| Compound | Space group | System | experimental value | Functional | Remark | Result |
|---|---|---|---|---|---|---|
| Mg4CdZnO6 | P2/m, #10 | - | - | PET-MAD-S 1.6 (machine-learned potential) | - | Voigt–Reuss–Hill shear modulus 92.87 GPa; Young's modulus (Voigt–Reuss–Hill average) 232.9 GPa; Hill-averaged Poisson ratio 0.254; polycrystalline P-wave velocity 7.420 km s⁻¹; shear sound speed (polycrystalline) 4.261 km s⁻¹; Debye temperature ΘD from the average sound velocity 653.2 K |
| CaGeTe2 | P4/mmm, #123 | - | - | RPA@r2SCAN | - | heat of formation -0.86 eV/atom |
| CV2 | P-3m1, #164 | sheared by +5.4% between the [0001] and [1-100] axes | - | AM05 | - | density of states within about 0.2 eV of the Fermi energy 0.551 states/eV per atom; average Fermi velocity 2.748 10⁵ m/s; elastic strain energy -0.038 meV/atom; τ -0.143 GPa |
| TiAl2 | P2_1/m, #11 | - | - | HSE06 hybrid DFT | - | calculated band-gap energy 0.00 eV |
| BaLaZn2Sb2 | P-3m1, #164 | - | - | vdW-DF3-opt2 | - | density of states within about 0.2 eV of the Fermi energy 0.587 states/eV per atom |
| ZrSnSe4 | P2/m | - | - | vdW-DF-cx | - | density of states within about 0.4 eV of the Fermi energy 0.351 states/eV per atom; enthalpy of mixing ΔH_mix from the R-3m end members SnSe2 and ZrSe2 53.92 meV/atom |
| super-Cmcm InSb | - | - | InSb (zincblende, F-43m): highest zone-centre phonon = 179.6 cm⁻¹ (300 K, polarized micro-Raman) | PET-OMat-S (machine-learned potential) | without LO-TO splitting | highest Γ-point phonon frequency 141 cm⁻¹ |
| ZrSe | P4/nmm | on the lattice of ZrS | - | GGA-PBEsol | - | density of states within about 0.2 eV of the Fermi energy 0.648 states/eV per atom; average Fermi velocity 4.519 10⁵ m/s |
| MgPbSn4Se6 | P2/m, #10 | sheared by +3.6% between the [001] and [010] axes | - | r2SCAN meta-GGA | - | mean nearest-neighbor separation 2.876 Å; minimum first-shell distance around Mg 2.790 Å; longest Mg–X distance (X = first-shell neighbor) 2.965 Å |
| rutile-type RuO2 | - | biaxially strained by +1% in the (110) plane | unstrained RuO2 (P42/mnm): band gap = 0 eV (a metal, no gap) | HSE06 hybrid DFT | - | calculated band-gap energy 0.00 eV |
| Cs2Li4Br5Cl | I-42m | - | - | PET-OMAD-S (machine-learned potential) | - | bulk modulus B 19 GPa |
| CdGa4P4Se | R3m | -1% uniaxial strain along [0001] | - | GW (G₀W₀@PBE) | - | calculated band-gap energy 2.12 eV |